Calculated properties

AuH [No. 186] by DFT-r2SCAN (remark: doubtful) => V/N 12.8 Å^3/atom
La4PSbAs2 [Cmmm] by DFT-r2SCAN => V/N 30.6 Å^3/atom
SiGe4 [R-3m], +2% biaxial strain in the (11-20) plane, other dimensions held by DFT-HSE06 => calculated electronic band gap 0.74 eV; vs measured: unstrained Ge0.8Si0.2 (diamond, random alloy, Fd-3m): band gap 0.85 eV (300 K)
SnCdAg$_{2}$STe$_{3}$ [No. 9] by DFT-HSE06 => calculated direct band gap 0.624 eV
NaK$_{2}$NF$_{6}$ [No. 225] by AK13 => calculated electronic band gap 3.39 eV
C$_{6}$H$_{4}$BrNO [No. 14], under 6 GPa pressure by rVV10 => calculated direct band gap 2.291 eV
AlCd$_{2}$ [No. 71] by DFT-HSE06 => density of states within about 0.2 eV of the Fermi energy 0.279 states/eV per atom, average band velocity magnitude at E$_{F}$ 14.36 10⁵ m/s
Cr$_{2}$NiS$_{4}$ [No. 12] by DFT (LDA) => calculated electronic band gap 0.00 eV